tilasite (MgCaAsO$_4$F) (at 8 gigapascals) was studied in RS-DDH, where its calculated minimum vertical band gap equals 8.350 eV.
Within AM05, cubic aluminum phosphide is found to have a calculated minimum vertical band gap of 3.190 eV. Measurements on AlP (F-43m) find a smallest direct gap of 3.63 eV (zincblende, at zone centre, extrapolated to 0 K).
Within HSE06, Bi$_2$Ga$_2$Fr$_2$O in C2/m is found to have a calculated minimum vertical band gap of 0.612 eV.
Zn$_3$S$_2$Se in P3m1 was studied in GW (G0W0 from PBE), where its calculated minimum vertical band gap equals 2.703 eV.
carbon disulfide in R$\bar{3}$c was studied in rVV10, where its calculated minimum vertical band gap equals 2.728 eV.
Within r2SCAN, potassium hydrosulfide in P2$_1$/m (under biaxial strain of +1.2% in the (001) plane) is found to have a calculated minimum vertical band gap of 3.826 eV.
Within LDA, ordered MgS$_{0.5}$Te$_{0.5}$ in R$\bar{3}$m is found to have a calculated minimum vertical band gap of 0.907 eV.
orthorhombic beryllium silicon nitride was studied in TASK, where its calculated minimum vertical band gap equals 6.724 eV.
Zn4SSeTe2 in Cm was studied in HSE06, where its calculated minimum vertical band gap equals 1.360 eV.
RbK2TlBr4 in P2/m was studied in DD-RSH-CAM, where its calculated minimum vertical band gap equals 6.247 eV.
WCaSrBaO$_6$ in F$\bar{4}$3m (in the unit cell of BaSrCaSeO$_6$) was studied in PBEsol, where its calculated minimum vertical band gap equals 2.967 eV.
Within HSE06, Ag2CdSiTe4 in I-42m is found to have a calculated minimum vertical band gap of 1.099 eV and a hole effective mass (harmonic mean over directions) of 0.241 m0.
Within optB88-vdW, AlAsGeSe in P3m1 (in the unit cell of AlAsSiSe) is found to have a calculated minimum vertical band gap of 1.014 eV.
Within HISS+SOC, CdZnSSe in P-6m2 is found to have a calculated minimum vertical band gap of 1.811 eV. In experiments on Cd0.5Zn0.5S0.5Se0.5 (wurtzite, P63mc), the band gap is 2.45 eV (film, 300 K, optical transmission).
InSbSSe$_2$ in P3m1 (+1.5% [11$\bar{2}$0]/[1$\bar{1}$00] shear strain) was studied in LDA, where its calculated minimum vertical band gap equals 0.483 eV.
PtK$_2$S$_2$ in Cmc2$_1$ (at 3 gigapascals) was studied in GW (G0W0 from PBE), where its calculated minimum vertical band gap equals 3.126 eV.